Simulation summary

Crystal & Symmetry & Case & Method & Remark & Result & experimental value \\
\hline
CuSe & P4/nmm & +2.4% biaxial strain in the (001) plane, other dimensions held & PBE+D3(BJ) & without LO-TO splitting & highest zone-center phonon 230 cm⁻¹ & unstrained CuSe (hexagonal CuSe, P63/mmc): highest zone-centre phonon = 262 cm⁻¹ (powder, micro-Raman spectroscopy) \\
VTe2 & - & sheet & PBE & - & electron affinity 4.9 eV & - \\